First-principles data

Cd2CoSn in P63/mmc by r2SCAN => density of electronic states g(E) within roughly 0.2 eV on either side of the Fermi level 0.344 states/eV per atom
PrVOSe$_{2}$ in C2/m, -1.5% biaxial strain in the (001) plane by PBEsol => magnetic moment 0.80 Bohr magnetons per atom
h-WO$_{3}$ in P6/mmm, +2% biaxial strain in the (11-20) plane by PET-OMat-S (machine-learned potential) => elastic strain energy 17.04 meV/atom, average in-plane stress (tensile positive) 8.443 GPa
TiZrW$_{2}$C$_{4}$ in P2/m by PET-OMAD-S (machine-learned potential) => K$_{0}$ 290 GPa
CaMgPb2P4 in Ama2 by r2SCAN => atomic volume 29.0 Å^3/atom
half-Heusler TiPtGe in F$\bar{4}$3m, +2.4% biaxial strain in the (110) plane by HSE06 => atomic volume 17.8 Å^3/atom
Ti$_{2}$NbCo$_{6}$Ni$_{3}$ in R3m by HSE06 => atomic volume 11.3 Å^3/atom
L10 TiIr, -1.6% uniaxial strain along [001] by PET-OMat-S (machine-learned potential) => elastic strain energy 2.532 meV/atom, uniaxial stress (+ tensile, − compressive) -3.319 GPa
LaFe2Sn in P63/mmc, on the lattice of LaFe2Ge by r2SCAN => magnetic moment 1.11 Bohr magnetons per atom
Sr$_{3}$PbO$_{4}$ in Pm$\bar{3}$m, on the lattice of Sr3CaO4 by HSE03 => theoretical lowest direct bandgap 1.908 eV
PbSnZn$_{2}$Te$_{4}$ in P3m1 by HSE12 => theoretical lowest direct bandgap 1.522 eV, hole eff. mass (directional harmonic avg.) 0.398 m_0, median optical excitation energy 4.279 eV
WTiTe$_{4}$ in Cmm2 by HSE06 => density of electronic states g(E) within roughly 0.2 eV on either side of the Fermi level 0.287 states/eV per atom
SnWS$_{2}$Se$_{2}$ in P$\bar{3}$m1 by LDA => atomic volume 20.3 Å^3/atom
Cs$_{2}$YbBrCl$_{3}$ in Cmme by PBEsol (remark: doubtful) => hole eff. mass (directional harmonic avg.) 1.200 m_0
GePbC in Ima2, at 9 GPa by PBEsol => atomic volume 17.4 Å^3/atom
CsPbSiO3F in P-6m2 by GW (G0W0@HSE06) => theoretical energy gap 5.50 eV
TiSnPt2S8 in C2/m, -0.8% uniaxial strain along [001] by r2SCAN => atomic volume 21.0 Å^3/atom
AgAu$_{3}$Bi$_{4}$O$_{8}$ in Imm2 by r2SCAN => formation enthalpy -0.84 eV atom⁻¹
Ti$_{2}$Fe$_{2}$Co$_{2}$AlGa in P$\bar{4}$m2 by PBEsol => atomic volume 11.8 Å^3/atom
CrN in I4/mmm by r²SCAN+rVV10 => density of electronic states g(E) within roughly 0.4 eV on either side of the Fermi level 0.141 states/eV per atom, maximum local spin moment 2.652 μ_B [observed: CrN (orthorhombic antiferromagnetic, Pnma): ordered moment = 2.36 μB (for Cr, neutron diffraction)]
AgC$_{4}$P$_{3}$ in Ima2 by AK13 => theoretical lowest direct bandgap 0.299 eV
Cd$_{2}$Pb$_{3}$SnS$_{6}$ in P3m1, on the lattice of Mg2Pb3SnS6 by HSE06 => theoretical lowest direct bandgap 0.821 eV
MgCd$_{7}$SeTe$_{7}$ in Pmm2 by r2SCAN => hole eff. mass (directional harmonic avg.) 0.256 m_0
MgAgZn$_{2}$Se$_{4}$ in Ama2 by rev-vdW-DF2 => theoretical energy gap 0.00 eV